Calculated properties

Within rVV10, La2SnBr2 (R-3m) (-1% biaxial strain in the (0001) plane) is found to have a V/N of 36 Å³/atom.

Ti3InN (Pm-3m) (+1% biaxial strain in the (001) plane) was studied in DFT-r2SCAN, where its V/N equals 15 Å³/atom.

Within DFT (LDA), InHgAgTe3 (No. 8) is found to have a V/N of 32 Å³/atom.

Cu2TiSe2Te (Imm2) (-3% biaxial strain in the (001) plane) was studied in DFT-HSE06, where its V/N equals 23 Å³/atom.

TaWNb2S8 (P3m1) was studied in r2SCAN+D3(BJ), where its V/N equals 19 Å³/atom.

C7H7BrN2S (No. 2) (at 2 GPa) was studied in r2SCAN+D3(BJ) (remark: doubtful: the cell isn't fully relaxed), where its V/N equals 10 Å³/atom. Experimentally, C7H7BrN2S (P-1) at ambient pressure has a volume of 11.90 Å³/atom (100 K, diffraction).

LaRu3Ni2 (P6/mmm) was studied in DFT-PBEsol, where its V/N equals 16 Å³/atom.

Ca2Si3O8 (No. 12) (+1% biaxial strain in the (001) plane) was studied in PET-OMat-S (machine-learned potential), where its V/N equals 11 Å³/atom.

Zn3Sn (No. 221) was studied in DFT (LDA), where its V/N equals 17 Å³/atom.

Within MACE-MPA-0 (machine-learned potential), Pb7STe6 (R-3m) (at 2 GPa) is found to have a V/N of 33 Å³/atom.

Within DFT-r2SCAN, BaAg2InSe4 (I-42m) is found to have a V/N of 27 Å³/atom.

Within DFT-PBEsol, Fe13Ge3 (No. 221) (+1.5% uniaxial strain along [110]) is found to have a V/N of 11 Å³/atom.

Sr2IrO4 (I4/mmm) was studied in DFT-PBEsol (remark: doubtful), where its V/N equals 14 Å³/atom. Measurements on Sr2IrO4 (I41/acd) find a volume of 13.89 Å³/atom (diffraction).

CH6N3O4Re (No. 2) (at 6 GPa) was studied in PET-OMat-S+D3(BJ) (machine-learned potential), where its V/N equals 9 Å³/atom. Experimentally, CH6N3O4Re (P-1) at ambient pressure has a volume of 10.30 Å³/atom (100 K, diffraction).

Within PET-MAD-S 1.6 (machine-learned potential), W2O5 (C2/c) (-3% biaxial strain in the (001) plane) is found to have a V/N of 11 Å³/atom.

Co3Ga (Fm-3m) was studied in LAK, where its V/N equals 12 Å³/atom.

Ga3AlP2SbAs (P1) was studied in DFT-r2SCAN, where its V/N equals 23 Å³/atom.

Within PET-OMAD-S (machine-learned potential), Nb3ZnIn2 (P4/mmm) (at 12 GPa) is found to have a V/N of 17 Å³/atom.

Within HSE06+D3, ZrS2O6 (No. 164) (remark: doubtful: it relaxed to a cell whose proportions differ from the given one's by over 8%) is found to have a V/N of 16 Å³/atom.

Within DFT-r2SCAN, Li6H2ClF3 (No. 8) is found to have a V/N of 10 Å³/atom.

YOI (R-3m) was studied in DFT (LDA), where its V/N equals 22 Å³/atom.

Within DFT-PBEsol, FeMn3B3C (No. 6) (+0.8% biaxial strain in the (001) plane) is found to have a V/N of 8 Å³/atom.

HgCu2GeS2Se2 (No. 42) was studied in DFT-r2SCAN, where its V/N equals 22 Å³/atom.

Hg2MgS2Se (No. 36) was studied in DFT-r2SCAN, where its V/N equals 26 Å³/atom.